Simulation summary

ZrTaNbN (P4mm) ((1+1) SL) was studied in PET-OMat-S (machine-learned potential), where its volume per atom equals 16 Å3/atom.

Within LAK, TiPdGe (Pnma) (remark: doubtful: the average over energy may be far from the value at the Fermi level itself, and can even change the other way) is found to have a density of states within about 0.4 eV of the Fermi energy of 0.392 states/eV per atom.

In experiments on FeCo2Ge (Fm-3m), a = 5.738 Å (298 K). Heusler FeCo2Ge (Fm-3m) was studied in r2SCAN, where its cell length a equals 5.703 Å, its mass per unit volume equals 8.822 g cm⁻³, its average nearest-neighbor distance ⟨dNN⟩ equals 2.469 Å and its mean nearest-neighbour (NN) distance of cobalt for a coordination number of 8 equals 2.469 Å.

Within HSE03, a sheet of MnSeTe (two layers, parallel, Se over Te) is found to have a density of states within about 0.2 eV of the Fermi energy of 0.347 states/eV per atom, a spin polarization near the Fermi level of 74.34 % and a largest local spin magnetic moment μ_spin of 3.854 μB.

BeCu2SiSe2S2 (Amm2) (1 + 1 superlattice) was studied in r2SCAN (remark: doubtful: the cells may differ in a second way, such as a distortion that only some of them made, so their differences needn't come from the stated change), where its mean nearest-neighbour (NN) distance of selenium for a coordination number of 4 equals 2.343 Å and its mean nearest-neighbour (NN) distance of sulfur for a coordination number of 4 equals 2.228 Å.

Experimentally, CdHgO2 (C2/m) has a volume of 15.04 Å³/atom (diffraction). CdHgO2 (Pmma) (1 + 1 superlattice) was studied in rev-vdW-DF2, where its volume per atom equals 14 Å3/atom.

Cs5KSbAs (P3m1) ((2+2) SL) was studied in PET-OMat-S (machine-learned potential), where its B0 equals 9 GPa.

A sheet of PbAt2 was studied in rev-vdW-DF2, where its ionization energy equals 6.1 eV.

Cd3Hg3S4Se2 (P1) ((1+1) SL) was studied in PBEsol (remark: doubtful: two programs disagree under PBEsol), where its k (589 nm) equals 0.633.

Within HSE12s, YGe2 (I4_1/amd) is found to have a density of states within about 0.4 eV of the Fermi energy of 0.313 states/eV per atom.

HfTiGe (P4/mbm) (1 + 1 superlattice) was studied in r2SCAN, where its volume per atom equals 18 Å3/atom.

Within HSE06, Zn2TeSe (I-42d) is found to have a formation energy per atom of -0.7 eV per atom.

Measurements on MgGeO3 (phase not stated) find a refractive index of 1.741 (at 589 nm, least principal value). post-perovskite MgGeO3 (Cmcm) was studied in revM11, where its lowest photon energy hν with α ≥ 10 μm⁻¹ equals 11.22 eV, its 589 nm reflectivity equals 5.474 %, its 589 nm refractive index equals 1.611, its k (589 nm) equals 0.000, its 193 nm refractive index equals 1.672 and its k (193 nm) equals 0.000.

ZrTl3Cd3 (R-3m) ((1+1) SL) was studied in PBEsol, where its formation energy per atom equals 0.0 eV per atom.

Nb2CoIrSi2 (P-4m2) ((2+2) SL) was studied in MS2, where its calculated electronic band gap equals 0.7 eV.

Within r2SCAN, SrNiCuAu (Pc) ((2+2) SL) is found to have a mean nearest-neighbour (NN) distance of copper for a coordination number of 6 of 2.486 Å and a mean nearest-neighbour (NN) distance of gold for a coordination number of 6 of 2.633 Å.